DFT results

compound & space group & case & measured & theory & remark & result \\
\hline
GeSi4C5 & Imm2 & on the lattice of SnSi4C5 & - & r2SCAN meta-GGA & - & theoretical band gap E$_g$ 1.7 eV \\
rhombohedral lanthanum scandium oxide (LaScO$_3$) & R$\bar{3}$c & 2 GPa & LaScO3 (Pnma) at ambient pressure: band gap 6.0 eV (onset of optical conductivity) & GW (G0W0@PBE) & - & theoretical band gap E$_g$ 6.2 eV \\
rhombohedral In$_2$CO & R3m & - & - & DFT (PBE) & - & crystal density 6.245 g/cm3; mean nearest-neighbour distance 2.206 Å; lattice parameter along the a axis 3.676 Å; unit cell dimension c 17.56 Å; mean distance between the indium site and the 4 closest atoms 2.236 Å \\
rhombohedral ZnIn$_2$HfO$_6$ & R$\bar{3}$ & - & - & DFT (PBE) & - & E$_{form}$ -2.0 eV atom⁻¹ \\
orthorhombic ordered GaP$_{0.5}$As$_{0.5}$ & Pmn2$_1$ & -2% isotropic strain within the (001) plane & - & DFT (PBEsol) & doubtful: the k-points may have missed a band edge, or a crossing of bands & electron band mass 0.07 m_0 \\
B1 thallium monochloride & - & - & TlCl (Pm-3m): volume 29.68 Å³/atom (diffraction) & DFT (PBE) & - & cell volume per atom 35 A^3/atom \\
MgCdZn2Se4 & P3m1 & - & - & SevenNet-l3i5 (machine-learned potential) & - & cell volume per atom 26 A^3/atom \\
FeS$_3$SeW & #156 & - & - & rev-vdW-DF2 & - & crystal density 6.525 g/cm3; mean nearest-neighbour distance 2.371 Å; lattice parameter along the a axis 3.222 Å; unit cell dimension c 11.74 Å; mean distance between the iron site and the 6 closest atoms 2.272 Å \\
Pb3Sb & Pmmm & - & - & DFT (PBEsol) & doubtful & mean Fermi speed 7.586 10⁵ m/s \\
trigonal ordered Sn$_{0.125}$Si$_{0.875}$ & P3m1 & biaxially strained by +2% in the (0001) plane, cell otherwise fixed & - & PET-MAD-S 1.6 (machine-learned potential) & - & total energy per atom referenced to zero strain 10.06 meV/atom; ⟨σ$_∥$⟩ (tension positive) 3.555 GPa \\
monoclinic ordered In$_{3.5}$Al$_{0.5}$N$_3$Sb & Pm & - & - & BLYP & - & cell volume per atom 22 A^3/atom \\
cubic trinickel tetrasulfide (Ni$_3$S$_4$) & Fd$\bar{3}$m & - & volume 16.05 Å³/atom (diffraction) & MACE-MPA-0 (machine-learned potential) & - & cell volume per atom 15 A^3/atom \\
α-quartz silicon(IV) oxide & P3$_2$21 & - & SiO2 (P42/mnm): optical gap 8.75 eV (single crystal, 290 K, optical absorption threshold) & DFT (PBE) & - & theoretical minimum direct energy gap 6.298 eV \\
tetragonal ordered Ba$_{0.5}$Ca$_{0.5}$ZrO$_3$ & P4/mmm & keeping the BaSrZr$_2$O$_6$ lattice & - & HSE06@PBE & - & theoretical band gap E$_g$ 5.1 eV \\
rhombohedral Al$_2$Se$_2$Te & R3m & - & - & vdW-DF-cx & - & N(E) within ~0.2 eV of E$_F$ 0.200 states/eV per atom \\
tetragonal Cu$_2$CaSiTe$_4$ & I$\bar{4}$2m & - & - & DFT (PBEsol) & - & crystal density 5.074 g/cm3; mean nearest-neighbour distance 2.610 Å; lattice parameter along the a axis 6.480 Å; unit cell dimension c 11.00 Å; mean distance between the calcium site and the 4 closest atoms 3.036 Å \\
tetragonal PbSnTi$_2$O$_6$ & P4/mmm & - & - & DFT (PBEsol) & doubtful & electron band mass 0.65 m_0 \\
orthorhombic ordered Hf$_{0.5}$Zr$_{0.5}$O$_2$ & Pmn2$_1$ & - & - & DFT (PBEsol) & - & cell volume per atom 13 A^3/atom \\
tetragonal PbSi$_3$ & P$\bar{4}$m2 & - & - & PET-OMat-S (machine-learned potential) & - & cell volume per atom 25 A^3/atom \\
ZnSnO3 & R3c & - & band gap 3.4 eV & PBE0@PBE & - & theoretical band gap E$_g$ 3.5 eV \\
monoclinic SnGe$_2$C$_3$ & Cc & chemically ordered, Cc & - & DFT-LDA & doubtful: it includes the strain energy of another functional's geometry & ΔE vs. Imm2 order -2.274 meV/atom \\
tetragonal Hf$_3$NbO$_8$ & I$\bar{4}$2m & - & - & DFT (PBE) & doubtful & N(E) within ~0.4 eV of E$_F$ 0.339 states/eV per atom \\
YTiO3 & R-3c & - & - & MACE-MPA-0 (machine-learned potential) & - & softest optical mode frequency at q = 0 (negative if unstable) -104.4 1/cm \\
monoclinic BiSbSeTe$_2$ & C2/m & +1.5% isotropic strain within the (100) plane & - & PBE+D3 & - & cell volume per atom 33 A^3/atom \\